First-principles data

formula, space group, system, functional, remark, result, measured
GaBNAs, P-6m2, -, PBEsol+D3(BJ), doubtful: it relaxed to a cell whose proportions differ from the given one's by over 8%, atomic volume 16.3 Å³/atom, -
Ag3AsS3, R3c, uniaxial [0001] strain of +1.5%, DFT (LDA), -, orientationally averaged effective hole mass (harmonic average) 0.478 mₑ, -
ZnSiN2, R-3m, -, PBE+D3(BJ), -, K0 257 GPa, -
HfMo3N4, P4/mmm, -, MACE-MPA-0 (machine-learned potential), -, formation energy per atom -0.61 eV atom⁻¹, -
MgZnO2, P-4m2, under an applied pressure of 12 GPa, DFT (PBEsol), -, "lowest zone-centre optic mode frequency (negative when imaginary) 175.5 1/cm; orientationally averaged electronic relative permittivity εr,∞ 3.701; long-wavelength index of refraction (isotropic average) 1.924; Δn (ne − no) -0.023", -
Ti5W3, Im-3m, -, EAM (force field), -, atomic volume 16.8 Å³/atom, -
ZrNb5N6, R32, +1.5% isotropic strain within the (10-10) plane, DFT (r2SCAN), "doubtful: the average over energy may be far from the value at the Fermi level itself, and can even change the other way", DOS near EF (about ±0.4 eV) 0.276 states/eV per atom, -
GaAl3As4, Cm, -, GFN1-xTB (tight binding), -, atomic volume 22.2 Å³/atom, -
PbNi3SnS2, R-3m, -, SevenNet-l3i5 (machine-learned potential), -, second-order elastic constant C44 27.60 GPa, -
Pb4Sn2Ta2O13, Imm2, -, optB88-vdW, -, calculated lowest direct bandgap 1.753 eV, -
Cu4Ti3Al, Im-3m, -, MACE-MPA-0 (machine-learned potential), -, K0 115 GPa, -
Sn3PtS8, R-3m, "ε_biax = +1.6% in the (0001) plane, all other strains zero", DFT (PBEsol), -, average nearest-neighbor distance ⟨dNN⟩ 2.469 Å; distance from platinum to the closest atom in its first coordination shell 2.385 Å; longest Pt bond length in the first coordination shell 2.385 Å, -
HfO2, Pca21, -, WC, -, atomic volume 11.0 Å³/atom, HfO2 (P21/c): volume 11.53 Å³/atom (diffraction)
PbBr2, -, freestanding sheet, DFT (PBE), -, conduction band minimum below the vacuum level 4.27 eV, -
BiSbTe3, -, sheet, HSE06@PBE, -, calculated band gap Eg 1.16 eV, -
KYF4, R-3m, "uniaxial [11-20] strain of -3.6%, laterally clamped", DFT (PBEsol), -, average nearest-neighbor distance ⟨dNN⟩ 2.264 Å; distance from yttrium to the closest atom in its first coordination shell 2.138 Å; longest Y bond length in the first coordination shell 2.343 Å, -